Simulation summary

## Li₂ScVRh₄ in R3̄m, No. 166
PBE results
DOS within ~0.2 eV of E_F: 0.608 states/eV per atom

## Fe₂PtNi₉ in P4/mmm, No. 123, (100)-plane biaxial strain: +4.5%
revTPSS results
magnetic moment: 0.97 μ_B/atom

## HfGeO₄ in Cmmm, No. 65
SCAN results
heat of formation: -2.80 eV atom⁻¹

## HfGe2TiO8 in C2/m
r2SCAN results
directionally averaged hole effective mass (harmonic mean): 1.698 m_0

## ZnSn₃O₄ in P4mm, No. 99
optB88-vdW results
directionally averaged hole effective mass (harmonic mean): 0.964 m_0

## AlV₃O₆ in R3, No. 146, uniaxial strain ∥ [0001]: +2.4%
BLYP results
magnetic moment: 0.60 μ_B/atom

## V₂Al₅Ge₅ in Cmcm, No. 63
PBE results
heat of formation: -0.15 eV atom⁻¹

## Na3As-type Na₃Sb, +1.5% biaxial (0001) strain at constant perpendicular cell length
PBE+D3(BJ) results
lowest ω_opt(Γ) (< 0 if imaginary): 43.44 cm⁻¹

## CrNbO₄ in I4̄m2, No. 119, (110)-plane biaxial strain: +0.5%
r2SCAN results
largest local magnetic moment (spin contribution): 2.854 Bohr magnetons
strain energy per atom: 0.319 meV/atom
average of the two in-plane principal stresses (tension taken as positive): 1.084 GPa

## anatase-type SnO₂, in the ZrO₂ lattice
vdW-DF2 results
remark: doubtful: the gap is so narrow that the bands may be inverted
CBM effective mass: 0.12 m_0
measured: unstrained SnO2 (P42/mnm): electron mass = 0.3 m_e (density-of-states)

## alpha-quartz SiO₂, (0001)-plane biaxial strain: -3%
Vashishta (force field) results
mean atomic volume: 12.0 Å³ per atom
measured: unstrained SiO2 (P3121): volume = 12.56 Å³/atom (diffraction)

## HfZr3O8 in P-4m2, -0.8% biaxial strain in the (001) plane
rev-vdW-DF2 results
CBM effective mass: 0.88 m_0

## LiAg₂Al in Fm3̄m, No. 225
LDA results
DOS within ~0.2 eV of E_F: 0.262 states/eV per atom
Fermi velocity averaged over the Fermi surface: 12.35 10⁵ m/s

## AgGa₂ in P4/mmm, No. 123
PBE results
heat of formation: -0.01 eV atom⁻¹

## berlinite (AlPO₄), (112̄0)-plane biaxial strain: -1.6%
MACE-MPA-0 (machine-learned potential) results
strain energy per atom: 1.597 meV/atom
average of the two in-plane principal stresses (tension taken as positive): -1.157 GPa

## Sr2HfFeO6 in Fm-3m, spins ferromagnetic
r2SCAN results
heat of formation: -2.94 eV atom⁻¹

## SbI3Cl8 in P-1, +0.5% uniaxial strain along [100]
PBE+D3(BJ) results
remark: without LO-TO splitting
highest Γ-point phonon frequency: 341 cm⁻¹

## YScInN₃ in Imm2, No. 44
LDA results
static k value: 50.3

## LiCuO₂ in P3m1, No. 156
PBEsol results
DOS within ~0.2 eV of E_F: 1.109 states/eV per atom
Fermi velocity averaged over the Fermi surface: 1.262 10⁵ m/s

## RuNiPd in Fmm2
AM05 results
computed energy gap: 0.00 eV

## Ta₂V₃CN₄ in Amm2, No. 38
PBEsol results
DOS within ~0.2 eV of E_F: 0.402 states/eV per atom

## GeSi₃O₈ in C2, No. 5
GLLB-SC results
CBM effective mass: 0.71 m_0

## PbFCl-type YOCl, under +3.38% shear between [001] and [100]
r2SCAN results
strain energy per atom: 1.853 meV/atom
shear stress σ_s: 1.034 GPa

## RuRhGa₂ in P4/mmm, No. 123
PBE results
heat of formation: -0.50 eV atom⁻¹

## Ga₂Al₃P₂As₃ in Imm2, No. 44, (100)-plane biaxial strain: -2%
PBE results
a: 4.040 Å
length of lattice vector b: 19.55 Å
c-axis length: 5.530 Å
crystallographic density D_x: 3.856 g/cm³
mean nearest-neighbor separation: 2.392 Å
minimum first-shell distance around As: 2.439 Å

## rock-salt TiN in Fm-3m
PBEsol results
crystallographic density D_x: 5.505 g/cm³
mean nearest-neighbor separation: 2.105 Å
a: 4.211 Å
average nearest-neighbor distance at the 6-coordinate Ti site: 2.105 Å
measured: density = 5.29 g/cm³, a = 4.23 Å

## Zr₄C₃N in R3̄m, No. 166, (101̄0)-plane biaxial strain: +1.6%
LAK results
computed energy gap: 0.00 eV

## ScAlN₂ in P4/mmm, No. 123
r2SCAN results
mean atomic volume: 10.0 Å³ per atom

## RuWCN in P6̄m2, No. 187
PBE+SOC results
DOS within ~0.2 eV of E_F: 0.668 states/eV per atom

## CsCuCrF₆ in C2/c, No. 15
r2SCAN results
largest local magnetic moment (spin contribution): 2.850 Bohr magnetons

## CoPd in R3̄m, No. 166, in the CoCu lattice
PBE results
magnetic moment: 1.02 μ_B/atom
measured: unstrained CoPd (Fm-3m): saturation moment per atom = 1.16 μB (extrapolated to 0 K and infinite field, magnetic induction)

## LaOBiS₂, two-dimensional (2D) nanosheet, ε_biax = +1% in plane
PBEsol results
VBM depth below vacuum: 5.39 eV